First-principles data

With DFT-PBEsol, we obtain for Ta5Nb4 (space group Fmmm) (remark: without LO-TO splitting) a highest phonon wavenumber at q = 0 (without LO–TO splitting) of 194 cm^-1. With DFT-PBEsol, we obtain for HgAg4 (space group Immm) an enthalpy of formation of 0.00 eV per atom. Calculations on ordered Pt3In0.5Al0.5 (space group P4/mmm, #123) with WC yield a mean atomic volume of 15.3 Å³ per atom. Calculations on Ag2CuInS4 (space group I-42m) (-0.8% biaxial strain in the (001) plane) with PET-OMat-S (machine-learned potential) yield a mean atomic volume of 22.3 Å³ per atom. Calculations on CoGeO3 (cobalt metagermanate) (space group R32, #155) (FM state) with DFT-HSE06 yield a net magnetization of 0.60 Bohr magnetons per atom. Calculations on K2Mg2SbBi (space group I-4m2, #119) with optPBE-vdW (remark: doubtful) yield an orientationally averaged effective hole mass (harmonic average) of 0.257 m_e. Calculations on Ti2WSi3C6 (space group P3m1, #156) with PET-OMat-S (machine-learned potential) (remark: without LO-TO splitting) yield a highest phonon wavenumber at q = 0 (without LO–TO splitting) of 779 cm^-1. With DFT-r2SCAN, we obtain for Mg4Sn3S7 (space group Imm2, #44) (under 1.5 GPa pressure) a mean atomic volume of 20.5 Å³ per atom. With SevenNet-0 (machine-learned potential), we obtain for RuIrO4 (space group Pmn21) a Voigt–Reuss–Hill shear modulus of 60.14 GPa, an E_VRH of 166.7 GPa, a VRH Poisson's ratio of 0.386, a polycrystalline longitudinal sound velocity of 5.973 km/s, a v_t (polycrystal) of 2.576 km/s and a Θ_D (elastic) of 390.7 K. With DFT (LDA), we obtain for rock-salt gallium telluride (space group Fm-3m, #225) a bulk modulus B_0 of 62 GPa. Experimentally, GaTe (C2/m) has a bulk modulus of 36.1 GPa (high-pressure diffraction). Calculations on Mn5FeCo6 (space group Cmmm, #65) with MACE-MPA-0 (machine-learned potential) (remark: without LO-TO splitting) yield a highest phonon wavenumber at q = 0 (without LO–TO splitting) of 266 cm^-1. Calculations on Ta7In (space group Cmmm, #65) with PET-OMat-S (machine-learned potential) yield an enthalpy of formation of 0.02 eV per atom. Calculations on FeCo5Al4 (space group P4/mmm, #123) with DFT-PBEsol yield a C13 of 155.7 GPa, a C33 of 272.8 GPa, a C44 of 150.7 GPa, a max. atomic spin moment m_s of 2.761 μ_B, a magnetocrystalline anisotropy energy E_MCA (positive favors an easy axis) of 0.020 meV/atom and a MAE density (easy axis if positive) of 0.287 MJ/m³. Calculations on Co2TaAl (space group P4/mmm, #123) (lattice parameters set to Ti2TaAl values) with PET-OMat-S (machine-learned potential) yield a C44 of 29.98 GPa, a VRH Poisson's ratio of 0.216, a polycrystalline longitudinal sound velocity of 3.147 km/s, a v_t (polycrystal) of 1.894 km/s and a Θ_D (elastic) of 242.2 K. With DFT-HSE06, we obtain for K4CdZnSn2 (space group Cm, #8) (remark: doubtful: it includes the strain energy of another functional's geometry) a configurational energy relative to the ordered C2/m structure containing 100% unlike pairs of -0.376 meV/atom. Calculations on Mg2Mn2S3Te (space group R3m) with DFT-PBEsol yield a net magnetization of 1.25 Bohr magnetons per atom. With BEEF-vdW, we obtain for VNiGe (space group P-6m2) (remark: doubtful: it includes the strain energy of another functional's geometry) an enthalpy of formation of -0.23 eV per atom. With SevenNet-l3i5 (machine-learned potential), we obtain for Pb4SbBr5 (space group C2/m, #12) a mean atomic volume of 40.6 Å³ per atom. Calculations on Li2MgSnS4 (space group I-4, #82) with DFT-HSE06 yield a mean atomic volume of 22.2 Å³ per atom. With AM05, we obtain for Mo2VN (space group P6_3/mmc, #194) a D(E) averaged from about 0.2 eV below to about 0.2 eV above E_F of 0.781 states/eV per atom. With DFT-PBEsol, we obtain for ordered Ga0.5Al0.5As (space group P-4m2, #115) ([100], [001] shear strain component = +1.8%) (remark: doubtful) a mean high-frequency relative permittivity of 11.42 and a static refractive index n(0) averaged over directions of 3.380. With DFT (LDA), we obtain for NaBaHgSb (space group F-43m, #216) a conduction-band effective mass of 0.16 m_e. With DFT-r2SCAN, we obtain for Y2TaNbN4O2 (space group Pm, #6) (remark: doubtful) a conduction-band effective mass of 1.13 m_e. Calculations on UAsTe (space group P4/nmm, #129) (+4.5% (001) biaxial strain) with AM05+SOC yield a D(E) averaged from about 0.2 eV below to about 0.2 eV above E_F of 1.900 states/eV per atom, a max. atomic spin moment m_s of 1.623 μ_B and a maximum on-site orbital magnetic moment (absolute value) of 2.819 μ_B. Experiment gives unstrained UAsTe (I4/mmm) an ordered moment of 1.59 μB (for U, at liquid helium temperature, by neutron diffraction).